DFT results

With PET-OMAD-S (machine-learned potential), we obtain for VScBa₂N₄ (space group P4mm, tetragonal) a volume of 15.9 Å³/atom. With DFT-r2SCAN, we obtain for NiCo₃Fe₄ (space group Cmmm, orthorhombic) a net magnetization of 2.29 Bohr magnetons per atom. With DFT-PBEsol, we obtain for Pd₂PSb₂Br (space group P2₁, monoclinic) a volume of 20.6 Å³/atom. With DFT-r2SCAN, we obtain for CdGaCu (space group Pmmm, orthorhombic) an average DOS within approximately ±0.2 eV of the Fermi level of 0.293 states/eV per atom and a mean Fermi velocity ⟨v_F⟩ of 10.87 10⁵ m/s. Calculations on TiZr₃HfN₅ (space group Cm, monoclinic) with PET-MAD-S 1.6 (machine-learned potential) yield an E_form of -1.95 eV atom⁻¹. With PET-MAD-S 1.6 (machine-learned potential), we obtain for PdAu2In3 (space group R3m) (+0.5% biaxial strain in the (0001) plane) a volume of 22.2 Å³/atom. With DFT-PBEsol, we obtain for BiK₂SbTe₄ (space group C2/m, monoclinic) an E_form of -0.55 eV atom⁻¹. Calculations on HZO (space group Pc, monoclinic) (at a pressure of 12 GPa) with DFT-PBE yield a CBM effective mass of 1.85 mₑ. Calculations on WMoTe4 (space group P-6m2) with GW (G₀W₀@PBE) yield a theoretical min. direct gap of 1.286 eV. Calculations on HfTi2SiO8 (space group Pmm2) with revTPSS yield a hole effective mass (harmonic mean over directions) of 1.862 mₑ. Calculations on nickel germanide (space group Pm3̄m, cubic) with WC yield a theoretical E_gap of 0.00 eV. Calculations on a sheet of GeBiSbTe4 (+1.5% uniaxial strain along a shortest lattice vector) with DFT-PBE yield an E_vac − E_CBM of 4.32 eV. Calculations on AlRuLa₂O₆ (space group P4/mmm, tetragonal) with vdW-DF (remark: doubtful) yield a net magnetization of 0.04 Bohr magnetons per atom. With PBE+SOC, we obtain for CuAu-ordered Ga₂PAs (remark: without LO-TO splitting) a maximum zone-center phonon frequency (no LO-TO splitting) of 336 cm⁻¹. Calculations on Ni₅CoMn₂ (space group Pmmm, orthorhombic) with SCAN yield an average DOS within approximately ±0.2 eV of the Fermi level of 0.472 states/eV per atom, a degree of spin polarisation around E_F of -25.00 % and a largest atomic spin magnetic moment of 3.536 Bohr magnetons. Calculations on cadmium chloride (space group Pnnm, orthorhombic) (lattice fixed to that of CaCl₂) with HSE06@PBE yield a theoretical min. direct gap of 3.543 eV. As measured, unstrained CdCl2 (R-3m) has a band gap of 6.4 eV (single crystal, near-normal-incidence reflectance). Calculations on PbYPS (space group P4/mmm, tetragonal) with DFT (LDA) yield an average DOS within approximately ±0.2 eV of the Fermi level of 0.058 states/eV per atom. Calculations on BST50 (space group R3m, rhombohedral) with rigid-ion Morse (force field) (remark: doubtful) yield a volume of 12.5 Å³/atom. Calculations on Ti₅Hf₃N₈ (space group P4̄m2, tetragonal) with SevenNet-l3i5 (machine-learned potential) yield a K_0 of 262 GPa. Calculations on In₃Al₃N₄P₂ (space group Amm2, orthorhombic) with PET-OMAD-S (machine-learned potential) (remark: doubtful: it includes the strain energy of another functional's geometry) yield an E_form of -0.14 eV atom⁻¹. Calculations on SnHfBa₂Te₆ (space group P3̄m1, trigonal) (at a pressure of 3 GPa) with DFT-PBE yield a cell parameter a of 7.644 Å, a c of 6.451 Å, a mass per unit volume of 6.804 g/cc, a nearest-neighbor distance averaged over all atoms of 3.070 Å and an average distance from the Sn site to its 8 nearest neighbors of 2.999 Å. With DFT-r2SCAN, we obtain for CrBa₃O₄F (space group I4/mcm, tetragonal) a largest atomic spin magnetic moment of 2.720 Bohr magnetons. Calculations on rock-salt germanium carbide with WC yield an E_form of 1.15 eV atom⁻¹. With DFT-PBE, we obtain for AlGaN₂ (space group Cm, monoclinic) an E_form of -0.93 eV atom⁻¹. Calculations on aluminum nitride (space group P6₃/mmc, hexagonal) (at a pressure of 1.5 GPa) with r2SCAN+rVV10 yield a hole effective mass (harmonic mean over directions) of 1.823 mₑ. With DFT (LDA), we obtain for NiTi₃Si₄ (space group Pm, monoclinic) (under uniaxial strain of +1% in the [010] direction) a volume of 13.5 Å³/atom. With PBEsol+D3(BJ), we obtain for zinc-blende cadmium sulfide (space group F4̄3m, cubic) a volume of 23.8 Å³/atom. Experimentally, it has a volume of 24.81 Å³/atom (diffraction). With DFT-PBE, we obtain for La2CuSnO6 (space group R-3) a net magnetization of 0.10 Bohr magnetons per atom. With PET-OMAD-S (machine-learned potential), we obtain for SnGe (space group Pmma) (+1.5% shear strain between [100] and [010]) a lowest q = 0 optical phonon frequency ν_opt (minus sign if imaginary) of 46.29 cm⁻¹. With DFT-PBEsol, we obtain for CuCo (space group C2/m, monoclinic) an E_form of 0.15 eV atom⁻¹. Calculations on Ca₃SiSe (space group Imma, orthorhombic) (under biaxial strain of -3% in the (001) plane) with MACE-MPA-0+D3(BJ) (machine-learned potential) yield a lowest q = 0 optical phonon frequency ν_opt (minus sign if imaginary) of -51.29 cm⁻¹. Calculations on GaCr₃B₄ (space group Pmmm, orthorhombic) (under biaxial strain of +3.6% in the (001) plane) with revTPSS yield an average DOS within approximately ±0.2 eV of the Fermi level of 0.573 states/eV per atom, an energy relative to the unstrained structure of 35.58 meV per atom and a mean in-plane stress (negative in compression) of 17.66 GPa.